Computed values

crystal  symmetry  system  observed  functional  remark  result
Ca1 Mg2 Sb2  P-3m1  (0001)-oriented surface, 14.9 Å slab  -  GGA-PBEsol  -  average nearest-neighbor distance 2.882 Å; extent of the slab's atomic coordinates along the surface normal 12.50 Å; minimum distance between any two atoms 2.751 Å
tetragonal BaFe2As2  -  (101)-oriented surface, 3.7 Å slab  -  GGA-PBEsol  -  electronic DOS in a window of about ±0.2 eV centered on the Fermi energy 0.756 states/eV per atom; DOS spin polarization near EF -50.13 %; highest spin magnetic moment among all atomic sites 2.127 μB
Ni1 Ru1  R-3m  (10-10)-oriented surface, 5.2 Å slab  -  GGA-PBE  -  electronic DOS in a window of about ±0.2 eV centered on the Fermi energy 1.871 states/eV per atom
Fe1 Mn1 O6 Sr2  Fm-3m  -  -  GGA-PBE  -  electronic DOS in a window of about ±0.4 eV centered on the Fermi energy 0.351 states/eV per atom; DOS spin polarization near EF 25.97 %; highest spin magnetic moment among all atomic sites 2.929 μB
Bi1 S1 Sb1 Te2  C2/m  two-dimensional crystal, 2 layers thick  -  PBE+D3(BJ)  -  CBM depth below vacuum 4.42 eV
Mo1 S2 Se2 W1  P3m1  Bi dopant on a Se site (site 1 of 4), 1/12 substitution  Mo1 S2 Se2 W1 (alloy, P63/mmc): optical gap = 1.74 eV (nanostructure, UV-Vis absorbance)  r2SCAN+rVV10  doubtful: the moment doesn't fit the electron count, so bands are partly filled on this k-mesh  calculated maximum gap around the Fermi energy 0.435 eV; calculated energy of the lowest unoccupied state relative to the highest occupied state 0.000 eV
PbFCl-type BaFI  -  Br dopant on an I site, 1/8 substitution  -  revPBE  -  calculated maximum gap around the Fermi energy 4.605 eV; calculated energy of the lowest unoccupied state relative to the highest occupied state 4.605 eV
N3 Nb1 Ta1 V1  Amm2  C dopant on a N site (next to 2 Ta and 4 V), with 16.7% carbon  -  TPSS  doubtful  electronic DOS in a window of about ±0.4 eV centered on the Fermi energy 0.324 states/eV per atom
In1 O3 Sc1  R3c  -  -  MACE-MPA-0 (machine-learned potential)  -  formation enthalpy -2.68 eV atom⁻¹
Sr4SSe3  R-3m  (10-10) surface, 3.8 Å film  -  PET-OMat-S (machine-learned potential)  -  surface energy 0.71 J m⁻²
diamond (C)  -  (111)-oriented surface, H-capped slab of thickness 6.2 Å  -  r2SCAN+D4  -  CBM depth below vacuum 0.57 eV
Al1 Cu3  P4/mmm  neutral antisite Al on the Cu sublattice (site 2 of 2), 32-atom host supercell, Al-rich regime  -  GGA-PBE  -  formation enthalpy -0.23 eV